fergusonite GdNbO4 (110), film thickness 4.8 Å by HSE06 (remark: doubtful: the k-points may have missed a band edge, or a crossing of bands) → calculated bandgap energy 5.44 eV; vs observed: bulk GdNbO4 (monoclinic fergusonite, C2/c): band gap = 4.93 eV (powder, UV-vis diffuse reflectance)